At the rSCAN level, hexagonal LaPt<sub>5</sub> (space group No. 191) shows an electronic DOS in a window of about ±0.2 eV centered on the Fermi energy of 0.676 states/eV per atom.

At the GGA-PBEsol level, an isolated sheet of SnBiSbTe<sub>4</sub> (ε<sub>biax</sub> = +2% in plane) shows a m<sub>e</sub>* of 0.09 m0.

At the r²SCAN level, monoclinic AgCrMo<sub>2</sub>O<sub>8</sub> (space group No. 15) shows a calculated k-mesh bandgap (can be wider than the actual bandgap, values under 0.1 eV given as 0) of 1.39 eV.

According to GW (G₀W₀@PBE), ZnSiN2 (space group R3m) has a calculated E<sub>gap</sub> of 1.81 eV.

At the GGA-PBEsol level, monoclinic ordered Ta<sub>0.5</sub>Nb<sub>0.5</sub>P (space group No. 7) ((001)-plane biaxial strain: +1%) (remark: without LO-TO splitting) shows a highest optical phonon frequency at Γ of 404 cm-1.

According to SevenNet-l3i5 (machine-learned potential), BaSr2Hf3O9 (space group P-3m1) has a c<sub>44</sub> of 107.7 GPa, a Poisson's ratio from the Hill-averaged bulk and shear moduli of 0.254, a polycrystalline P-wave velocity of 6.153 km/s, a S-wave velocity of the polycrystalline material of 3.535 km/s and a Debye temperature Θ<sub>D</sub> from the average sound velocity of 480.4 K.

At the PBEsol+D3 level, rhombohedral ordered GaP<sub>0.5</sub>Sb<sub>0.5</sub> (space group No. 160) shows an electronic DOS in a window of about ±0.2 eV centered on the Fermi energy of 0.036 states/eV per atom.

According to GGA-PBE, CaCdAsCl (space group Pmm2) (at 1 GPa) has a volume of 25.1 Å³/atom.

At the PET-OMAD-S (machine-learned potential) level, GaAlP2 (space group P-4m2) shows a Voigt–Reuss–Hill shear modulus of 43.54 GPa, a VRH Young's modulus of 110.7 GPa, a c<sub>11</sub> of 148.1 GPa, a c<sub>12</sub> of 32.45 GPa, a c<sub>13</sub> of 61.09 GPa and a c<sub>33</sub> of 120.2 GPa.

According to PBEsol+U, tetragonal AgInCr<sub>2</sub>O<sub>8</sub> (space group No. 82) (remark: doubtful) has a m<sub>e</sub>* of 0.93 m0.

According to GGA-PBE, monoclinic Sc<sub>3</sub>Ga<sub>2</sub>AlN<sub>6</sub> (space group No. 8) has a m<sub>e</sub>* of 0.32 m0.

According to GGA-PBEsol, orthorhombic FeCoNi<sub>2</sub> (space group No. 25) has a unit-cell edge length a of 3.481 Å, a cell parameter along the b axis of 3.490 Å, a unit-cell parameter c of 6.968 Å, a mass density of 9.106 g/cm^3, a nearest-neighbor distance averaged over all atoms of 2.453 Å and a min. Co–1NN distance of 2.450 Å.

According to SevenNet-0 (machine-learned potential), AgHF2 (space group R-3m) has a c<sub>44</sub> of 3.51 GPa, a Poisson's ratio from the Hill-averaged bulk and shear moduli of 0.453, a polycrystalline P-wave velocity of 3.110 km/s, a S-wave velocity of the polycrystalline material of 0.912 km/s and a Debye temperature Θ<sub>D</sub> from the average sound velocity of 127.0 K.

At the GGA-PBEsol level, α-Ge<sub>3</sub>N<sub>4</sub> (uniaxial [0001] strain of +3.6%, laterally clamped) (remark: doubtful) shows a directionally averaged hole effective mass (harmonic mean) of 1.501 m0.

According to GGA-PBEsol, tetragonal K<sub>2</sub>ZrWO<sub>6</sub> (space group No. 123) has a mass density of 5.646 g/cm^3, a nearest-neighbor distance averaged over all atoms of 2.130 Å, a unit-cell edge length a of 4.025 Å, a unit-cell parameter c of 8.157 Å and an avg. NN distance at the Zr site (6 neighbors) of 2.079 Å.

At the PET-OMAD-S (machine-learned potential) level, trigonal ordered Na<sub>0.5</sub>Li<sub>2.5</sub>P (space group No. 156) shows a volume of 15.9 Å³/atom.

At the r2SCAN+SOC level, CsCl-type PdMg (space group Pm-3m) shows a calculated E<sub>gap</sub> of 0.00 eV.

Measurements on SnBr2 (Pnma) find a formation enthalpy of -63.6 kcal/mol, or -0.919 eV/atom (single crystal, 298 K). At the rev-vdW-DF2 level, orthorhombic SnBr<sub>2</sub> (space group No. 62) shows a ΔE<sub>f</sub> of -1.03 eV atom⁻¹.

In the lab, Ru (hcp, P63/mmc) shows a density of 12.2 g/cm³ (293 K). At the LDA level, fcc Ru shows a mass density of 12.77 g/cm^3, a nearest-neighbor distance averaged over all atoms of 2.649 Å, a unit-cell edge length a of 3.746 Å and an avg. NN distance at the Ru site (12 neighbors) of 2.649 Å.

At the GGA-PBEsol level, anatase TiO2 (space group I41/amd) (-2% biaxial strain in the (110) plane) shows a frequency of the lowest Γ-point optical mode (negative values denote imaginary frequencies) of 139.4 cm-1.

Experiment gives unstrained AgIn2 (CuAl2 type, I4/mcm) a = 6.883, c = 5.615 Å. At the GGA-PBEsol level, CuAl2-type AgIn<sub>2</sub> ((100)-plane biaxial strain: +1.2%) shows a unit-cell parameter c of 5.657 Å, a mass density of 8.551 g/cm^3, a nearest-neighbor distance averaged over all atoms of 2.898 Å, a min. In–1NN distance of 2.933 Å, a longest In–neighbour distance in the first coordination sphere of 3.680 Å and a strain component in the direction normal to (100) of -1.179 %.

According to GFN1-xTB (tight binding), willemite-II Si<sub>3</sub>N<sub>4</sub> ((111)-plane biaxial strain: -0.5%) (remark: doubtful) has a directionally averaged hole effective mass (harmonic mean) of 2.230 m0.

At the GGA-PBE level, trigonal CdZn<sub>2</sub>O<sub>3</sub> (space group No. 156) shows a volume of 13.8 Å³/atom.

At the vdW-DF2 level, rhombohedral HfTaC<sub>2</sub> (space group No. 166) shows a volume of 12.5 Å³/atom.

According to GGA-PBEsol, tetragonal PbBi<sub>2</sub>Te<sub>4</sub> (space group No. 119) (pressure: 3 GPa) has a volumetric strain of -6.350 %.

According to PBE+D3(BJ), Hf3TiTe8 (space group P2/m) has a volume of 27.6 Å³/atom.

At the GGA-PBE level, a sheet of TiSnSSe3 shows a unit-cell edge length a of 3.619 Å, a cell parameter along the b axis of 6.608 Å, a nearest-neighbor distance averaged over all atoms of 2.550 Å and a thickness d from the bottommost to the topmost atom of 3.139 Å.

When CoAs (orthorhombic MnP-type, Pnma) is measured, the Debye temperature is 397 K (single crystal, calorimetric, heat capacity). According to GGA-PBEsol, CoAs (space group P63/mmc) has a polycrystalline P-wave velocity of 5.944 km/s, a S-wave velocity of the polycrystalline material of 3.153 km/s and a Debye temperature Θ<sub>D</sub> from the average sound velocity of 443.7 K.

At the r²SCAN level, Bi2CSe (space group Cm) (remark: doubtful: it includes the strain energy of another functional's geometry) shows a ΔE<sub>f</sub> of 0.66 eV atom⁻¹.

According to PBE+D3(BJ), trigonal GeSiCSn (space group No. 156) (uniaxial strain ∥ [0001]: +3.6%) has an electronic DOS in a window of about ±0.2 eV centered on the Fermi energy of 0.096 states/eV per atom, a strain-induced change in total energy of 16.30 meV per atom and a uniaxial stress σ (positive in tension) of 7.299 GPa.

At the GGA-PBEsol level, tetragonal TiFePd<sub>3</sub>Ni<sub>3</sub> (space group No. 115) shows an electronic DOS in a window of about ±0.2 eV centered on the Fermi energy of 0.505 states/eV per atom, a spin polarisation in the vicinity of the Fermi level of -50.25 % and a maximum spin magnetic moment on a single atom of 3.138 μ_B.

At the PET-OMat-S (machine-learned potential) level, trigonal GaAlNAs (space group No. 156) (uniaxial strain ∥ [0001]: -1.5%) shows a strain-induced change in total energy of 1.887 meV per atom and a uniaxial stress σ (positive in tension) of -2.483 GPa.